| Compound | Symmetry | experiment | Functional | Atomic volume [Å³/atom] |
|---|---|---|---|---|
| monoclinic Ba₂LaNbO₆ | C2/m, monoclinic | volume 16.10 Å³/atom (diffraction) | r2SCAN+D3(BJ)-ATM | 16.1 |